Computed values

* SnHfGe2O8 (Cmm2), (010) in-plane biaxial strain of -2.4%: mBJ electron effective mass m* 0.38 m_e
* Ge2Si3C3Sn2 (P3m1), (0001) in-plane biaxial strain of +1%: rev-vdW-DF2 unit cell dimension a 3.318 Å, cell parameter along the c axis 17.77 Å, ρ_calc 4.928 g/cm³, avg. NN distance rNN 2.090 Å, distance from germanium to the closest atom in its first coordination shell 2.323 Å, longest center-to-vertex distance in the Ge coordination polyhedron 2.731 Å
* ZrS3 (P21/m), +2% biaxial strain in the (001) plane, other dimensions held: MACE-MPA-0+D3(BJ) (machine-learned potential) (remark: without LO-TO splitting) highest Γ-point phonon frequency 490 cm^-1 [observed: unstrained ZrS3 (P21/m): highest zone-centre phonon = 525 cm⁻¹ (Raman)]
* NbKO2S (P4mm): PET-OMat-S (machine-learned potential) volume 19.2 A^3/atom
* Ge2SSe (P4/mmm): optB88-vdW Voigt–Reuss–Hill shear modulus 43.81 GPa, aggregate Young's modulus Y (VRH) 105.3 GPa, elastic tensor component C11 114.0 GPa, elastic tensor component C12 51.59 GPa, elastic tensor component C13 10.53 GPa, elastic tensor component C33 155.7 GPa
* Li4ReO4 (I4/m): DFT-PBEsol (remark: doubtful) average nearest-neighbor distance at the 4-coordinate Re site 1.917 Å
* ordered Mg0.5Zn0.5Ir2O4 (F-43m): DFT-PBEsol (remark: doubtful) unit cell dimension a 8.628 Å, average nearest-neighbor distance at the 6-coordinate Ir site 2.062 Å
* Cd4Sc (I4/m): DFT (LDA) density of states at the Fermi level 0.521 states/eV per atom
* Fe5Co2Pd3 (P4/mmm): rev-vdW-DF2 density of states at the Fermi level 0.941 states/eV per atom, spin polarisation of the electronic states near the Fermi level -66.36 %, maximum site-projected spin moment 2.957 μB
* PbZrSrBaO6 (Pmmm): rVV10+U volume 15.5 A^3/atom
* Pb2TlCsF6 (R3), (0001) in-plane biaxial strain of +1%: PBE0@PBE calculated Eg (direct) 5.943 eV
* SnMgGe2N4 (Cm): DFT (r2SCAN) unit cell dimension a 8.961 Å, lattice parameter b 5.598 Å, cell parameter along the c axis 5.119 Å, ρ_calc 5.318 g/cm³, avg. NN distance rNN 1.909 Å, conventional-cell β 123.2 °